Computed values

Q: What does r²SCAN+rVV10 give for CrSeS in P3m1, trigonal?
A: The density of electronic states g(E) within roughly 0.2 eV on either side of the Fermi level is 0.506 states/eV per atom, the ⟨v_F⟩ is 4.204 10⁵ m/s, the spin polarisation of the electronic states near the Fermi level is 57.17 %, the polycrystalline shear modulus in the Voigt-Reuss-Hill approximation is 24.45 GPa, the E_VRH is 62.82 GPa and the elastic stiffness coefficient c11 is 121.7 GPa.

Task: estimate the BEEF-vdW result for AgNiW2 in Pmm2, orthorhombic (under 4 GPa pressure).
Answer: density of electronic states g(E) within roughly 0.2 eV on either side of the Fermi level 0.725 states/eV per atom and ⟨v_F⟩ 3.561 10⁵ m/s

Task: estimate the PET-OMat-S (machine-learned potential) result for Pb5CoGd in P4/mmm, tetragonal.
Answer: atomic volume 27.0 Å3/atom

Task: estimate the r²SCAN+rVV10 result for Ga2Sr3O6 in R-3c, rhombohedral.
Answer: computed VBM–CBM gap 2.96 eV

Q: What does HSE06+D3 give for C18H10Cl2O2S2 in P-1, triclinic (under 4 GPa pressure)?
A: The computed direct gap E_g,dir is 1.880 eV.
Experimentally, C18H10Cl2O2S2 (P-1) at ambient pressure has an optical gap of 2.08 eV (295 K, optical spectroscopy).

Task: estimate the SevenNet-l3i5 (machine-learned potential) result for InPtU in P-62m, hexagonal ((10-10) plane strained biaxially by +4.5%, remaining dimensions unchanged).
Answer: strain energy per atom 61.62 meV atom⁻¹ and average in-plane stress (tensile positive) 8.613 GPa

Q: What does PET-OMat-S (machine-learned potential) give for Co5Si in P-62m, hexagonal?
A: The atomic volume is 10.7 Å3/atom.

Task: estimate the HSE06 result for Ba3Be3As2PH3 in R3 (+2.4% biaxial strain in the (10-10) plane).
Answer: computed VBM–CBM gap 2.09 eV

Q: What does Stillinger-Weber (force field) give for CdHgSSe in P3m1 (-1.6% biaxial strain in the (0001) plane)?
A: The lowest optical phonon frequency at Γ (imaginary shown as negative) is 67.96 1/cm.

Task: estimate the PBEsol result for Ru4WTi5 in P4/mmm, tetragonal.
Answer: elastic stiffness coefficient c33 403.0 GPa, elastic stiffness coefficient c44 94.01 GPa, Poisson's ratio ν_H in the Hill approximation 0.297, longitudinal sound velocity v_l (polycrystalline) 6.234 km/s, polycrystalline transverse sound velocity 3.352 km/s and θ_D^el 457.7 K

Task: estimate the r²SCAN+D3(BJ)-ATM result for Cd2Cu2Ba2O5 in C2/m, monoclinic.
Answer: atomic volume 15.2 Å3/atom

Task: estimate the r2SCAN result for SnAuAg2 in P3m1, trigonal.
Answer: atomic volume 19.6 Å3/atom